At the DFT-PBEsol level, cubic Y4CaSrO8 (F-43m) (-2.4% (001) biaxial strain) shows a theoretical direct band gap of 4.239 eV.

At the r²SCANh level, tetragonal AgBaTeF (P4/nmm) (keeping the EuAgTeF lattice) shows a theoretical direct band gap of 2.603 eV.

According to HSE06+D3(BJ), C2H12F6N2Si (C2/c) (at 3 GPa) (remark: doubtful: this method may have relaxed the cell to another structure than the given one) has a theoretical direct band gap of 9.497 eV and a hole effective mass (harmonic mean over directions) of 6.351 m_e.

At the optB88-vdW+U level, monoclinic Bi3AgO6 (P2/m) (keeping the CuBi3O6 lattice) shows a theoretical direct band gap of 0.753 eV.

According to rVV10, monoclinic C6H4BBrO2 (C2/c) (-2.25% (001) biaxial strain) has a theoretical direct band gap of 3.545 eV.

At the evGW0@r²SCAN level, MgGaF5 (C2/c) shows a theoretical direct band gap of 10.55 eV.

According to HSE06@PBE, rhombohedral AlH3 (alane) (R-3c) (under 20 GPa) has a theoretical direct band gap of 4.791 eV. As measured, AlH3 (R-3c) at ambient pressure has an optical gap of 3.72 eV (powder, UV-vis diffuse reflectance absorption edge).

At the DFT-r2SCAN level, KAuCdS2 (P2/c) shows a theoretical direct band gap of 2.820 eV.

According to DSH, tetragonal Al2Ge2O7 (P43212) has a theoretical direct band gap of 6.882 eV.

According to DFT-HSE06, tetragonal GaIn4N5 (I4/m) (+1.6% axial strain along [100] at fixed cross-section) has a theoretical direct band gap of 1.958 eV, a strain energy of 2.744 meV per atom and a longitudinal stress in uniaxial tension (+) or compression (−) of 4.926 GPa. As measured, Ga0.2In0.8N (alloy, P63mc) has a band gap of 0.98 eV (film, 10 K, photoluminescence).

At the HSE06+D3 level, carbon dioxide phase III (+2.4% axial strain along [100] at fixed cross-section) shows a theoretical direct band gap of 8.705 eV and a hole effective mass (harmonic mean over directions) of 3.211 m_e.

At the DFT-HSE06 level, monoclinic C3H9Br2IO (C2/c) (remark: doubtful: the k-points may have missed a band edge, or a crossing of bands) shows a theoretical direct band gap of 3.616 eV.

At the HSE06+D3 level, ScSF (Pmmn) shows a theoretical direct band gap of 3.402 eV.

According to HSEsol, tetragonal ZnCd2MgS4 (P-42m) has a theoretical direct band gap of 2.787 eV and a hole effective mass (harmonic mean over directions) of 0.456 m_e.

According to DFT-HSE06, chalcopyrite magnesium germanium phosphide has a theoretical direct band gap of 2.127 eV, a hole effective mass (harmonic mean over directions) of 0.305 m_e and an optical transition energy (median) of 5.393 eV. Measurements on MgGeP2 (sphalerite, F-43m) find a band gap of 2.0 eV.

According to DFT-HSE06, rhombohedral WSc6O12 (R-3) (under 4.5 GPa) has a theoretical direct band gap of 4.364 eV.

At the DD-r²SCANH level, CsCl-type CsBr (Pm-3m) (-0.8% biaxial strain in the (110) plane) shows a theoretical direct band gap of 7.140 eV. Experiment gives unstrained CsBr (Pm-3m) a band gap of 7.3 eV.

At the GW (G0W0 from r²SCAN) level, triclinic GaIn2BNP3 (P1) (-1% (010) biaxial strain) shows a theoretical direct band gap of 0.681 eV.

At the BEEF-vdW level, rhombohedral Ge2S3H2 (R-3) shows a theoretical direct band gap of 2.675 eV.

According to DD-RSH-CAM, trigonal GaSnAgF6 (P3) has a theoretical direct band gap of 7.244 eV.

At the mBJ level, monoclinic BiRh2AsS2 (P21) shows a theoretical direct band gap of 1.260 eV.

According to DFT-PBEsol, defect chalcopyrite mercury gallium selenide (I-4) (ε_[001] = +2%, uniaxial) has a theoretical direct band gap of 0.921 eV. Measurements on unstrained HgGa2Se4 (thiogallate, I-4) find a smallest direct gap of 1.95 eV (300 K, optical).

According to evGW@r²SCAN, orthorhombic Zn4Cd4Se7Te (Pmm2) (sheared by +1.5% between the [001] and [100] axes) has a theoretical direct band gap of 1.656 eV.

According to DFT-r2SCAN, Pb5Se3Te2 (R-3m) has a theoretical direct band gap of 0.849 eV.